crystal  space group  case  theory  remark  result  experiment
CdS  P6<sub>3</sub>/mmc  -  DFT-PBE  -  volume per atom 21 A^3/atom  CdS (F-43m): volume = 24.81 Å³/atom (diffraction)
TaSi<sub>4</sub>C<sub>5</sub>  P3m1  -  PET-OMat-S (machine-learned potential)  -  C<sub>44</sub> 73.63 GPa  -
AgPd<sub>2</sub>AuGe<sub>2</sub>  P3m1  -  MACE-MPA-0 (machine-learned potential)  -  volume per atom 17 A^3/atom  -
ScTaInC  P-6m2  P-6m2 order with 0% unlike pairs  RPBE  -  mean density of states in a window of roughly ±0.4 eV centred on E<sub>F</sub> 0.437 states/eV per atom  -
Ruddlesden–Popper Sr<sub>3</sub>V<sub>2</sub>O<sub>7</sub>  -  -  DFT-PBEsol  -  ΔH<sub>f</sub> -2.9 eV per atom  -
NaAgNb2O6  R3  -  MACE-MPA-0 (machine-learned potential)  -  ΔH<sub>f</sub> -2.3 eV per atom  -
Na2ThF6  P-62m  -  DFT-HSE06  -  calculated direct gap E<sub>g</sub>,dir 9.235 eV  -
BiInSb<sub>2</sub>Te<sub>6</sub>  -  2D form, both in-plane lattice constants changed by +2.4%  PBE+D3(BJ)  doubtful  EA 4.6 eV  -
Sr<sub>2</sub>ZrHfO<sub>6</sub>  P4/mmm  -  DFT-PBE  -  ΔH<sub>f</sub> -3.3 eV per atom  -
HfSnO<sub>4</sub>  I4<sub>1</sub>/a  at 8 GPa  DFT-r2SCAN  -  volume per atom 11 A^3/atom  -
Zn<sub>2</sub>HfGeO<sub>6</sub>  R3  -  SevenNet-0 (machine-learned potential)  -  G<sub>VRH</sub> 81.29 GPa; E<sub>Hill</sub> 214.2 GPa; C<sub>11</sub> 334.2 GPa; C<sub>12</sub> 159.3 GPa; C<sub>13</sub> 131.8 GPa; C<sub>33</sub> 266.0 GPa  -
TaNb<sub>2</sub>VO<sub>10</sub>  Pm  -  r2SCAN+D3(BJ)  -  lattice parameter along the a axis 6.566 angstrom; lattice constant b 3.749 angstrom; length of lattice vector c 6.752 angstrom; theoretical density 5.772 g cm⁻³; mean distance to the closest neighbouring atom 1.817 angstrom; conventional-cell β 90.30 °  -
Ca<sub>3</sub>P<sub>2</sub>  P-3m1  -1% strain applied along the [11-20] axis  DFT-PBEsol  without LO-TO splitting  highest-frequency Γ mode without LO–TO splitting 277 cm⁻¹  -
TiZrGe<sub>2</sub>O<sub>8</sub>  I-4m2  -  DFT-PBEsol  -  theoretical density 5.131 g cm⁻³; mean distance to the closest neighbouring atom 1.801 angstrom; lattice parameter along the a axis 6.549 angstrom; length of lattice vector c 6.224 angstrom; ⟨d<sub>NN</sub>⟩ (Ti site, 8-fold coordination) 2.124 angstrom  -
Nb<sub>4</sub>AsP<sub>3</sub>  Pmm2  -2% isotropic strain within the (001) plane  DFT (LDA)  -  mean density of states in a window of roughly ±0.2 eV centred on E<sub>F</sub> 0.192 states/eV per atom  -
Ba<sub>2</sub>BiNbO<sub>6</sub>  Amm2  -  HSE06@PBE  -  calculated direct gap E<sub>g</sub>,dir 1.653 eV  Ba2BiNbO6 (double perovskite, R-3): smallest direct gap = 3.24 eV (film, UV-vis transmission and reflection)
HfTiMo<sub>2</sub>  P2/m  at 4.5 GPa  DFT-PBEsol  -  lattice parameter along the a axis 2.851 angstrom; lattice constant b 4.315 angstrom; length of lattice vector c 5.318 angstrom; theoretical density 10.73 g cm⁻³; mean distance to the closest neighbouring atom 2.670 angstrom; shortest bond length from Hf to its first coordination sphere 2.709 angstrom  -
Fe2Co7Mn  P3m1  -  DFT-PBE  doubtful  mean density of states in a window of roughly ±0.2 eV centred on E<sub>F</sub> 1.159 states/eV per atom; spin polarisation near the Fermi level -31.52 %; largest single-site spin moment (m<sub>max</sub>) 2.402 Bohr magnetons  -
Hf3ZrO8  P-43m  -  revPBE  without LO-TO splitting  highest-frequency Γ mode without LO–TO splitting 700 cm⁻¹  -
Si<sub>3</sub>C<sub>2</sub>Ge  P3m1  -  DFT-PBE  -  lattice parameter along the a axis 3.225 angstrom; length of lattice vector c 8.772 angstrom; theoretical density 3.803 g cm⁻³; mean distance to the closest neighbouring atom 1.983 angstrom  -
HfZrO4  I41/a  -  WC  -  calculated direct gap E<sub>g</sub>,dir 4.335 eV  -
fluorite HfO<sub>2</sub>  -  -  DFT-r2SCAN  without LO-TO splitting  highest-frequency Γ mode without LO–TO splitting 593 cm⁻¹  HfO2 (P21/c): highest zone-centre phonon = 773 cm⁻¹ (Raman scattering)
ZrCl<sub>4</sub>  P2/c  -  r2SCAN+D3(BJ)  doubtful  conduction-band effective mass 3.13 m0  -
Ge2SiN4  I-42d  -2.25% biaxial strain in the (100) plane, other dimensions held  DFT-r2SCAN  doubtful  E<sub>strained</sub> − E<sub>unstrained</sub> 18.10 meV atom⁻¹  -
Cr<sub>2</sub>PCl  P4mm  -  DFT-PBE  -  mean density of states in a window of roughly ±0.4 eV centred on E<sub>F</sub> 0.708 states/eV per atom; largest single-site spin moment (m<sub>max</sub>) 0.983 Bohr magnetons  -
CoAu<sub>2</sub>Cu<sub>3</sub>  P2/m  +0.5% isotropic strain within the (001) plane  EAM (force field)  -  volume per atom 14 A^3/atom  -
YAl<sub>2</sub>N<sub>3</sub>  Cmc2<sub>1</sub>  +2% strain applied along the [010] axis  DFT (LDA)  -  calculated band-gap energy 2.2 eV  -
CuPbAl<sub>2</sub>S<sub>5</sub>  P3m1  -  LAK  -  mean density of states in a window of roughly ±0.2 eV centred on E<sub>F</sub> 0.527 states/eV per atom  -
InGaPBi  Pmm2  -  DFT-PBE  -  ΔH<sub>f</sub> -0.1 eV per atom  -
AlAs  -  -  GW (G₀W₀@PBE)  -  calculated direct gap E<sub>g</sub>,dir 2.473 eV  smallest direct gap = 3.14 eV (zincblende, 300 K, transmission)
Ba2Hf2SiCl5  Immm  -  DFT-r2SCAN  -  mean density of states in a window of roughly ±0.2 eV centred on E<sub>F</sub> 0.262 states/eV per atom  -
Ag<sub>2</sub>Cu<sub>3</sub>NiSn<sub>2</sub>  Pm  +3% strain applied along the [001] axis  DFT-PBEsol  -  lattice parameter along the a axis 4.900 angstrom; lattice constant b 4.384 angstrom; length of lattice vector c 5.651 angstrom; theoretical density 9.610 g cm⁻³; mean distance to the closest neighbouring atom 2.655 angstrom; shortest bond length from Ag to its first coordination sphere 2.661 angstrom  -